Simulation summary

DFT-r2SCAN run on C14 Laves phase Mn2Th (space group No. 194), shear strain of +1.5% between the [0001] and [1-100] directions finished: magnetic moment = 2.12 μB per atom
PBE+U run on BCEu3Ni7 (space group No. 194) finished: magnetic moment = 1.76 μB per atom
r2SCAN+rVV10 run on barium monoferrite (BaFe2S4) (space group No. 87), +2.4% equibiaxial strain in (001) finished: magnetic moment = 0.00 μB per atom
DFT-PBE run on Ge6Nb6Ni16Si (space group No. 225) finished: magnetic moment = 0.00 μB per atom
DFT-PBEsol run on C14 Mn2Zr (space group No. 194), +1.5% uniaxial deformation along [11-20], cell otherwise fixed finished: magnetic moment = 0.35 μB per atom
PBE0 run on Cl4CoLi2 (space group No. 65), uniaxially strained by +1.6% along [100] finished: magnetic moment = 0.43 μB per atom; vs observed: unstrained Cl4CoLi2 (Cmmm): saturation moment per atom = 0.34 μB (powder, in a saturating field, 2.5 K, SQUID magnetisation at 70 kOe)
DFT-PBE run on AuTe2V (space group No. 164) (remark: not the ground state) finished: magnetic moment = 0.00 μB per atom
PBE+D3(BJ) run on MoS3SeV (space group No. 156), at the lattice parameters of NbMoS3Se finished: magnetic moment = 0.14 μB per atom
DFT-r2SCAN run on AlEuGe2Pt (space group No. 44) finished: magnetic moment = 1.36 μB per atom
DFT-r2SCAN run on O8Ta3V (space group No. 10), -1% equibiaxial strain in (001) finished: magnetic moment = 0.27 μB per atom
DFT-PBEsol run on O3-potassium chromium disulfide, -2.4% equibiaxial strain in (0001) finished: magnetic moment = 0.75 μB per atom
DFT-PBE run on LaMnSi2 (space group No. 63), +1% equibiaxial strain in (010) finished: magnetic moment = 0.47 μB per atom; vs observed: LaMnSi2 (Cmcm): net moment = 0.45 μB/atom (extrapolated to infinite field, at 4.2 K, by magnetic measurements, on a polycrystal)